Simulation summary

* Sb₄Ga₃BN₈ (Pm, No. 6): RPBE average DOS within approximately ±0.4 eV of the Fermi level 0.200 states/eV per atom
* Sr₂NbSnO₆ (I4/m, No. 87): r²SCAN+rVV10 (remark: doubtful: it includes the strain energy of another functional's geometry) formation energy from the elements -2.8 eV per atom
* SnMgO₂ (P2₁/m, No. 11), (001)-plane biaxial strain: -1.5%, cell clamped out of plane: PBE+D3(BJ) electron effective mass m* 0.61 mₑ
* InGaAlSb₃ (P3m1, No. 156): PET-MAD-S 1.6 (machine-learned potential) formation energy from the elements -0.2 eV per atom
* Li3In (Fm-3m): PBE+D3(BJ) (remark: without LO-TO splitting) highest-frequency Γ mode without LO–TO splitting 380 1/cm
* Mg₃P₂ (Pn3̄m, No. 224): DFT-LDA calculated direct band gap 1.118 eV [experimental value: Mg3P2 (Ia-3): band gap 1.6 eV (approximate value)]
* Cu₆SeS₅ (P3m1, No. 156): GGA-PBE average DOS within approximately ±0.4 eV of the Fermi level 0.309 states/eV per atom
* ordered Mg₀.₂Zn₀.₈O (Cm, No. 8), (100)-plane biaxial strain: -3.6%, cell clamped out of plane: GGA-PBE harmonic mean of the directional hole effective masses 0.590 mₑ, strain energy per atom 31.77 meV atom⁻¹, mean in-plane stress σ∥ (positive = tensile) -11.95 GPa
* SrCaSn (Pnma): PET-OMAD-S (machine-learned potential) mean atomic volume 34 Å^3/atom [experimental value: volume 35.12 Å³/atom (diffraction)]
* TlI (Fm-3m): rev-vdW-DF2 mean atomic volume 43 Å^3/atom [experimental value: TlI (Pm-3m): volume 36.99 Å³/atom (diffraction)]
* ordered Sn₀.₂₅Ge₀.₇₅O₂ (P2, No. 3), uniaxial strain ∥ [001]: +2%: GGA-PBEsol lowest ω_opt(Γ) (< 0 if imaginary) 158.2 1/cm, average high-frequency dielectric constant 4.746, directionally averaged long-wavelength refractive index 2.179
* MgSeO4 (Cmcm), -1.5% biaxial strain in the (001) plane: GGA-PBE first-shell Mg bond distance (max.) 2.170 Å, lattice strain Δd/d0 of the (001) planes 1.159 %
* Cd₂SnZnO₄ (Amm2, No. 38), under 6 GPa pressure: PBE+D3(BJ) cell parameter a 4.338 Å, unit-cell edge length b 6.920 Å, lattice parameter c 6.962 Å, crystal density 7.515 g/cm^3, mean nearest-neighbour distance 2.144 Å
* rutile HfO₂, (001) in-plane biaxial strain of -1.5%: DFT-LDA lowest ω_opt(Γ) (< 0 if imaginary) 75.02 1/cm
* Ta4VCN4 (Cm), -3% uniaxial strain along [001]: PET-MAD-S 1.6 (machine-learned potential) mean atomic volume 10 Å^3/atom
* Ti₂TaWCo₈ (R3m, No. 160): EAM (force field) C44 66.93 GPa
* CaMnNiP₂ (I4̄m2, No. 119): SevenNet-0 (machine-learned potential) (remark: doubtful: it relaxed to a cell whose proportions differ from the given one's by over 8%) mean atomic volume 14 Å^3/atom
* NaMn₂BiO₄ (P4/nmm, No. 129): PBE+U highest spin magnetic moment among all atomic sites 4.530 Bohr magnetons
* GeS2 (I-42d), +1% uniaxial strain along [110]: PET-OMat-S (machine-learned potential) mean atomic volume 26 Å^3/atom [experimental value: unstrained GeS2 (I-42d): volume 22.88 Å³/atom (diffraction)]
* Ca₅OTe₄ (I4/mmm, No. 139): PBE+D3 formation energy from the elements -1.8 eV per atom
* SnO, ultrathin sheet, both in-plane lattice constants changed by -0.5%: HSE calculated VBM–CBM gap 3.2 eV
* NiTeO₃F (P2₁/c, No. 14): r²SCAN net magnetic moment μ 0.0 μB per atom
* Sr₃HfZr₂O₉ (P4/mmm, No. 123): HSE06@PBE calculated direct band gap 5.628 eV
* SnPS₃, ultrathin sheet: GGA-PBE (remark: doubtful) harmonic mean of the directional hole effective masses 3.248 mₑ